Computed values

When Al2TaVO8 (Cm) is calculated with PET-OMat-S (machine-learned potential) (remark: without LO-TO splitting), the highest zone-center phonon frequency is 968 cm-1.
We ran DFT-PBE on SiGe (Pmm2) and found that its calculated smallest direct gap is 0.682 eV.
We ran revTPSS on Mg2PdZn (P4/mmm) (-0.5% uniaxial strain along [001]) and found that its volume is 16 Å³/atom.
We ran PET-OMat-S (machine-learned potential) on RhCu (Pmma) and found that its formation energy is 0.1 eV/atom.
When HfSn3O8 (C2/m) is calculated with DFT-PBE, the formation energy is -2.1 eV/atom.
When Mn2FePtPd4 (Pmm2) is calculated with DFT-PBEsol (remark: not the ground state), the density of states within about 0.2 eV of the Fermi level is 0.859 states/eV per atom, the spin polarisation near the Fermi level is -24.99 % and the largest spin moment on one atom is 3.739 μB.
When Li12Bi4SO11 (Amm2) is calculated with DFT-PBEsol, the volume is 12 Å³/atom.
When MgSc2SiO6 (P-6m2) is calculated with vdW-DF-C09, the volume is 11 Å³/atom.
We ran PET-OMAD-S (machine-learned potential) on GaN (P63/mmc) and found that its energy relative to the zinc blende structure is 565.7 meV/atom.
We ran HSE06@PBE on InGaP2 (P3m1) (+2.4% biaxial strain in the (0001) plane, other dimensions held) and found that its calculated smallest direct gap is 1.113 eV. Experiment gives unstrained Ga0.5In0.5P (alloy, F-43m) a band gap of 1.98 eV.
We ran MACE-MPA-0 (machine-learned potential) on AlCu (P-6m2) (+2% axial strain in the [1-100] direction) and found that its energy relative to the unstrained cell is 1.961 meV/atom and its uniaxial stress, positive in tension is 2.298 GPa.
We ran WC on cubic KAlO2 and found that its calculated band gap is 3.0 eV.
We ran SCAN on Pb3SiC2 (P3m1) (remark: doubtful: it includes the strain energy of another functional's geometry) and found that its formation energy is 0.8 eV/atom.
We ran MACE-MPA-0 (machine-learned potential) on In3Al3P2Sb4 (P3m1) (P = 0.5 GPa) and found that its volume is 29 Å³/atom.
We ran SevenNet-l3i5 (machine-learned potential) on B2 VRu (-2% isotropic strain within the (001) plane) (remark: without LO-TO splitting) and found that its highest zone-center phonon frequency is 60 cm-1.
We ran EAM (force field) on L10 AuAg (P4/mmm) (+1% isotropic strain within the (100) plane) and found that its volume is 17 Å³/atom.
We ran DFT-PBEsol on MgHg2Se3 (Immm) and found that its formation energy is -0.4 eV/atom.
When InGa3O6 (R3) (-1.6% isotropic strain within the (0001) plane) is calculated with PET-OMAD-S (machine-learned potential), the volume is 10 Å³/atom.
We ran SevenNet-l3i5 (machine-learned potential) on cubic LaAlO3 (Pm-3m) and found that its volume is 11 Å³/atom. Measurements on LaAlO3 (Pm-3m) find a volume of 11.08 Å³/atom (diffraction).
When Hf4CN3 (Cmmm) (+1% isotropic strain within the (001) plane) is calculated with DFT-PBE, the lattice constant a is 6.538 Å, the lattice constant b is 9.241 Å, the lattice constant c is 3.216 Å, the density is 13.12 g/cm³, the mean distance to the nearest neighbour is 2.285 Å and the shortest distance from C to its first shell of neighbours is 2.275 Å.
When chalcopyrite MgSiN2 (I-42d) (+0.5% axial strain in the [001] direction) is calculated with HSE06@PBE, the calculated smallest direct gap is 4.989 eV. Experiment gives MgSiN2 (Pna21) a smallest direct gap of 6.35 eV (film, optical transmittance).
When NbCo2Mo (P4mm) is calculated with PET-OMat-S (machine-learned potential), the formation energy is 0.1 eV/atom.
When Ba2ZrHfO6 (Fm-3m) is calculated with SevenNet-l3i5 (machine-learned potential), the volume is 15 Å³/atom.
We ran DFT-PBE on Ti2HfCN2 (P3m1) (+1% biaxial strain in the (0001) plane) and found that its density of states within about 0.2 eV of the Fermi level is 0.372 states/eV per atom, its energy relative to the unstrained cell is 3.204 meV/atom and its mean in-plane stress, positive in tension is 5.084 GPa.
When InGa3Al2N6 (Pm) (-1% uniaxial strain along [010]) is calculated with DFT-r2SCAN, the lattice constant a is 5.586 Å, the lattice constant b is 3.175 Å, the lattice constant c is 7.895 Å, the density is 5.479 g/cm³, the mean distance to the nearest neighbour is 1.921 Å and the shortest distance from Al to its first shell of neighbours is 1.883 Å.
When BaHgO2 (R-3m) is calculated with HSE06@PBE, the calculated smallest direct gap is 4.208 eV.
When CoNiAl2 (P21) (P = 3 GPa) is calculated with PET-OMat-S (machine-learned potential), the volume is 12 Å³/atom.
When GaAsP2Se6 (R3) is calculated with r2SCAN+rVV10, the volume is 25 Å³/atom.
When AgAsF4 (Cmmm) is calculated with DFT-PBEsol, the density is 4.581 g/cm³, the mean distance to the nearest neighbour is 2.095 Å, the lattice constant a is 7.425 Å, the lattice constant b is 7.661 Å, the lattice constant c is 3.298 Å and the mean distance from the As site to its 6 nearest neighbours is 2.077 Å.
When LaTe (P63mc) is calculated with AM05 (remark: doubtful: it includes the strain energy of another functional's geometry), the energy relative to the rocksalt structure is 646.0 meV/atom.
When A-La2O3 is calculated with PBE+D3(BJ) (remark: doubtful), the hole mass (harmonic mean over directions) is 1.652 m_e.
We ran MACE-MPA-0+D3(BJ) (machine-learned potential) on TlInP2 (R3m) (+1% isotropic strain within the (11-20) plane) and found that its volume is 27 Å³/atom.